DFT results

We ran GGA-PBE on Fe₂Pd₃ [#139] and found that its volume is 14.5 Å³/atom.
We ran GGA-PBEsol on alpha-quartz SiO2 [P3221] and found that its volume is 12.8 Å³/atom. Experimentally, it has a volume of 12.58 Å³/atom (298 K, diffraction).
When WCrCN [I-4m2] (at 6 GPa) is calculated with SevenNet-0 (machine-learned potential), the volume is 9.6 Å³/atom.
When K [#229] is calculated with SevenNet-0 (machine-learned potential), the volume is 75.7 Å³/atom. In experiments on K (Im-3m), the volume is 72.23 Å³/atom (78 K, diffraction).
We ran PET-OMat-S (machine-learned potential) on LiB [#194] and found that its volume is 10.9 Å³/atom.
We ran MACE-MPA-0 (machine-learned potential) on ordered Ta₀.₇₅Nb₀.₂₅C [#65] ((001) in-plane biaxial strain of +2%) and found that its volume is 11.5 Å³/atom.
We ran AM05 on β-Si₃N₄ and found that its volume is 10.5 Å³/atom. As measured, Si3N4 (P63/m) has a volume of 10.39 Å³/atom (200 K, diffraction).
When Li₆S₂HI [#5] ((001) in-plane biaxial strain of +1.5%) is calculated with MACE-MPA-0 (machine-learned potential), the volume is 18.7 Å³/atom.
We ran MACE-MPA-0 (machine-learned potential) on LaGa5Al2O12 [R3] and found that its volume is 10.4 Å³/atom.
When ZrW [#65] is calculated with EAM (force field), the volume is 18.5 Å³/atom.
We ran MACE-MPA-0 (machine-learned potential) on ordered Sn₀.₇₅Ge₀.₂₅O₂ [#65] and found that its volume is 11.8 Å³/atom.
We ran GGA-PBEsol on ZrMoN2 [P-3m1] and found that its volume is 10.9 Å³/atom.
When Rb₂PbO₂ [#19] is calculated with GGA-PBEsol, the volume is 24.6 Å³/atom.
When NaCuFeO₂ [#62] is calculated with PBE+U, the volume is 12.6 Å³/atom.
We ran r²SCAN on wurtzite CuCl and found that its volume is 19.2 Å³/atom. When it is measured, the volume is 21.25 Å³/atom (diffraction).
When ordered Mg₀.₂Zn₀.₈O [#156] ((0001) in-plane biaxial strain of +0.5%) is calculated with GGA-PBEsol, the volume is 11.9 Å³/atom.
When Ge is calculated with MS2, the volume is 22.8 Å³/atom. In the lab, it shows a volume of 22.64 Å³/atom (298 K, diffraction).
We ran GGA-PBEsol on Ge₃TiO₈ [#215] and found that its volume is 9.2 Å³/atom.
When In₂CS [#156] ((0001) in-plane biaxial strain of +2%) is calculated with GGA-PBEsol, the volume is 21.2 Å³/atom.
We ran GGA-PBEsol on Ga₆SbBi₅ [#8] (-3% uniaxial deformation along [010]) and found that its volume is 30.7 Å³/atom.
When BVSe₄ [#65] (at p = 15 GPa) is calculated with GGA-PBEsol, the volume is 15.9 Å³/atom.
When antifluorite Be₂C ((110) in-plane biaxial strain of +1.6%) is calculated with DFT-LDA, the volume is 6.7 Å³/atom. In the lab, unstrained Be2C (Fm-3m) shows a volume of 6.77 Å³/atom (diffraction).
When W₃TiSi₅ [#8] is calculated with DFT-LDA, the volume is 13.9 Å³/atom.
We ran GGA-PBE on Ti2NbN3 [Immm] (+1% biaxial strain in the (100) plane) and found that its volume is 10.1 Å³/atom.
We ran AM05 on NaHgSc₂Te₄ [#123] and found that its volume is 27.0 Å³/atom.
When c-Na₃PS₄ is calculated with PBEsol+D3, the volume is 20.2 Å³/atom. Experimentally, Na3PS4 (P-421c) has a volume of 21.44 Å³/atom (300 K, diffraction).
When ordered Mg₀.₆Cd₀.₄O [#71] ((001) in-plane biaxial strain of +1%) is calculated with MACE-MPA-0+D3(BJ) (machine-learned potential), the volume is 11.1 Å³/atom.
We ran GGA-PBE on Nd₃Ni₁₃C₂ [#191] and found that its volume is 13.1 Å³/atom.
We ran GGA-PBE on ordered Hf₀.₆Ti₀.₄N [#166] and found that its volume is 10.9 Å³/atom.
We ran DFT-LDA on Y₂GaIn₂As [#38] (at p = 0.5 GPa) and found that its volume is 21.6 Å³/atom.
When ordered Sc₀.₅Al₀.₅N [#187] is calculated with GGA-PBEsol, the volume is 11.6 Å³/atom.
When hcp Co [#194] ((0001) in-plane biaxial strain of +2.4%) is calculated with EAM (force field), the volume is 11.5 Å³/atom. Experiment gives unstrained Co (P63/mmc) a volume of 11.08 Å³/atom (diffraction).